First-principles data

- monoclinic YCl₃ [C2/m]: r2SCAN+rVV10 lattice parameter a 6.855 Å, unit cell dimension b 11.826 Å, unit-cell parameter c 6.332 Å, β 110.98 deg; vs lab value: a = 6.92, b = 11.94, c = 6.44 Å (diffraction, on the paper's own axes)
- rhombohedral Bi [R-3m]: GGA-PBE lattice parameter a 4.581 Å, unit-cell parameter c 12.191 Å; vs lab value: a = 4.55, c = 11.86 Å (trigonal)
- monoclinic K₂WO₄ [C2/m]: r²SCAN lattice parameter a 12.400 Å, unit cell dimension b 6.100 Å, unit-cell parameter c 7.549 Å; vs lab value: a = 12.39, b = 6.105, c = 7.56 Å (crystal structure determination, on the paper's own axes)
- zinc-blende CdSe [F-43m]: OFR2 lattice parameter a 6.081 Å; vs lab value: a = 6.04 Å (zincblende, 298 K)
- Co2MnSn [Fm-3m]: LAK lattice parameter a 6.105 Å; vs lab value: a = 6 Å (L2_1 Heusler, bulk)
- cubic SiI₄ [Pa-3]: vdW-DF2 lattice parameter a 12.305 Å; vs lab value: a = 12.01 Å (cubic)
- Ti₃GeC₂ MAX phase: r2SCAN+D3 lattice parameter a 3.075 Å, unit-cell parameter c 17.709 Å; vs lab value: a = 3.07, c = 17.76 Å
- hexagonal Fe₂BP₃O₁₂ [P6₃/m]: rVV10 lattice parameter a 8.068 Å, unit-cell parameter c 7.504 Å; vs lab value: a = 8.031, c = 7.409 Å (hexagonal)
- tetragonal Tl₆SeI₄ [P4/mnc]: BEEF-vdW lattice parameter a 9.772 Å, unit-cell parameter c 10.183 Å; vs lab value: a = 9.178, c = 9.675 Å (diffraction)
- cubic GaV₄S₈ [F-43m]: B3LYP lattice parameter a 10.046 Å; vs lab value: a = 9.661 Å (300 K, X-ray powder diffraction)
- CaTi2O4-type MgCr₂O₄: revTPSS lattice parameter a 2.840 Å, unit cell dimension b 9.497 Å, unit-cell parameter c 9.693 Å; vs lab value: a = 2.851, b = 9.489, c = 9.679 Å (powder, X-ray diffraction, on the paper's own axes)
- C15 LuRh₂: rev-vdW-DF2 lattice parameter a 7.421 Å; vs lab value: a = 7.422 Å (diffraction)
- Ce15B8N25 [R-3c]: HSE06+D3 lattice parameter a 14.042 Å, unit-cell parameter c 20.753 Å; vs lab value: a = 14.5, c = 21.155 Å (diffraction)
- hexagonal Nd₃Ga₃Ge₂O₁₀S₃ [P-62c]: HSE06 lattice parameter a 10.073 Å, unit-cell parameter c 7.361 Å; vs lab value: a = 10.016, c = 7.337 Å (hexagonal, single crystal)
- In4(P2S6)3 [P21/c]: r²SCAN lattice parameter a 7.129 Å, unit cell dimension b 10.607 Å, unit-cell parameter c 18.394 Å, β 106.70 deg
- 1T-NiTe2 [P-3m1]: vdW-DF3-opt2 lattice parameter a 3.864 Å, unit-cell parameter c 5.225 Å; vs lab value: a = 3.86, c = 5.3 Å (CdI2 type (C6))
- cubic Ni [Fm-3m]: optB88-vdW lattice parameter a 3.512 Å; vs lab value: a = 3.52 Å
- cubic UO₂ [Fm-3m]: r2SCAN+D3 lattice parameter a 5.455 Å; vs lab value: a = 5.48 Å (fluorite, X-ray diffraction)
- alpha-Cd₃P₂: SCAN lattice parameter a 8.762 Å, unit-cell parameter c 12.294 Å; vs lab value: a = 8.746 Å (tetragonal, 300 K)
- graphite (C) [P6₃/mmc]: SCAN lattice parameter a 2.452 Å, unit-cell parameter c 6.958 Å; vs lab value: a = 2.461, c = 6.709 Å (hexagonal graphite, 293 K, average of several determinations, X-ray diffraction)
- orthorhombic Re₂P [Pnma]: r2SCAN+D3 lattice parameter a 5.515 Å, unit cell dimension b 2.932 Å, unit-cell parameter c 10.010 Å; vs lab value: a = 5.54, b = 2.939, c = 10.04 Å (diffraction, on the paper's own axes)
- rhombohedral Na₃Li(SO₄)₂·6H₂O [R3c]: HSE06 lattice parameter a 8.459 Å, unit-cell parameter c 30.341 Å; vs lab value: a = 8.44, c = 30.19 Å
- orthoferrite YbFeO₃: revPBE lattice parameter a 5.765 Å, unit cell dimension b 7.469 Å, unit-cell parameter c 5.278 Å; vs lab value: a = 5.557, b = 7.57, c = 5.231 Å (powder XRD, on the paper's own axes)
- cubic K₂S [Fm-3m]: revTPSS lattice parameter a 7.452 Å; vs lab value: a = 7.4 Å (cF12)